According to DFT (PBE), a two-dimensional crystal of manganese dibromide has a maximum spin magnetic moment on a single atom of 4.437 μB. According to DFT (PBE), Al2Co2Ni (P3m1, no. 156) (remark: doubtful) has a formation energy from the elements of -0.2 eV per atom. At the DFT (PBE) level, rubidium hydroxide (Cmcm, no. 63) (shear strain of +1.5% between the [010] and [001] directions) shows a strain-induced change in total energy of 0.011 meV/atom and a stress in shear of 0.026 GPa. At the DFT (PBEsol) level, Ta2NbMoP4 (Pmm2) shows a formation energy from the elements of -1.0 eV per atom. At the DFT (PBE) level, Er10CoGa5 (Fmm2) shows a formation energy from the elements of -0.4 eV per atom. According to r2SCAN meta-GGA, delafossite CuInO2 (R-3m) (+1% biaxial strain in the (10-10) plane) has a strain-induced change in total energy of 2.230 meV/atom and a mean in-plane stress σ∥ (positive = tensile) of 2.748 GPa. According to r2SCAN meta-GGA, rock-salt silver(I) chloride (under biaxial strain of +2.4% in the (111) plane, other dimensions fixed) (remark: without LO-TO splitting) has a top zone-centre optical mode of 106 cm^-1. When unstrained AgCl (Fm-3m) is measured, the highest zone-centre phonon is 119 cm⁻¹ (25 K, far-infrared reflection). According to DFT (PBEsol), NiPtCoRu (Pmmm, no. 47) (using the FeCoPtNi cell parameters) has a total magnetic moment per atom of 0.5 Bohr magnetons per atom. At the DFT (PBE) level, Ga2BC2 (I4/mmm) shows a formation energy from the elements of 0.7 eV per atom. According to r2SCAN meta-GGA, Al6MoO12 (R-3) (+3.38% shear strain between [11-20] and [1-100]) (remark: doubtful) has a hole effective mass mh* harmonically averaged over directions of 1.010 m₀. At the r2SCAN meta-GGA level, HfZr2N3 (P-3m1, no. 164) shows an average volume per atom of 12 Å^3/atom. At the DFT (PBE) level, a two-dimensional crystal of SnVSe3S shows an electron work function of 5.5 eV. According to DFT (PBEsol), ilmenite-type LN has a lowest zone-center optical phonon frequency (negative if imaginary) of 168.2 cm^-1. At the DFT-LDA level, Pb2RbKO3 (R-3m, no. 166) shows a formation energy from the elements of -1.4 eV per atom. At the HSE06@PBE level, bismuth antimonate (P2_1/c, no. 14) (under biaxial strain of -4.5% in the (001) plane) shows a calculated band gap Eg of 2.9 eV. According to r2SCAN+rVV10, Al4CuRu (Cmmm, no. 65) (under biaxial strain of +2% in the (100) plane) has an average DOS within approximately ±0.2 eV of the Fermi level of 0.273 states/eV per atom. According to r2SCAN meta-GGA, InAlAg2Te4 (I-4, no. 82) has a calculated density of 5.573 g/cc, a mean nearest-neighbour (NN) spacing of 2.699 Å, a lattice parameter a of 6.441 Å, a lattice constant c of 12.47 Å and an average distance from the Ag site to its 4 nearest neighbors of 2.796 Å. According to PBE+D3(BJ), HfSeTe (P-6m2, no. 187) has an average DOS within approximately ±0.2 eV of the Fermi level of 0.347 states/eV per atom. According to rev-vdW-DF2, Ge8SSe7 (Cm, no. 8) (under biaxial strain of +0.8% in the (001) plane) has a maximum first-shell bond length around sulfur of 2.490 Å and a (001) out-of-plane strain of -0.357 %. At the r2SCAN+rVV10 level, rock-salt lanthanum mononitride (Fm-3m, no. 225) (uniaxial [001] strain of +2.4%) shows an average volume per atom of 19 Å^3/atom. Experimentally, unstrained LaN (Fm-3m) has a volume of 18.62 Å³/atom (diffraction). According to DFT (PBEsol), RuNiSi4 (R-3m) (at 12 GPa) has a lattice parameter a of 3.776 Å, a lattice constant c of 19.12 Å, a calculated density of 5.740 g/cc, a mean nearest-neighbour (NN) spacing of 2.303 Å, a shortest center-to-vertex distance in the Ru coordination polyhedron of 2.363 Å and a maximum first-shell bond length around ruthenium of 2.411 Å. At the MACE-MPA-0 (machine-learned potential) level, MnCu3 (Pmmm, no. 47) (remark: not the ground state) shows a lowest zone-center optical phonon frequency (negative if imaginary) of 120.5 cm^-1. According to rev-vdW-DF2, CuSn5O6 (P4mm) (+2.4% biaxial strain in the (001) plane, other dimensions held) has an average DOS within approximately ±0.4 eV of the Fermi level of 0.158 states/eV per atom, a strain-induced change in total energy of 10.79 meV/atom and a mean in-plane stress σ∥ (positive = tensile) of 4.233 GPa. At the r2SCAN meta-GGA level, BaSrTa2O6 (Amm2) (on the lattice of BaSrRu2O6) shows an average DOS within approximately ±0.2 eV of the Fermi level of 0.266 states/eV per atom.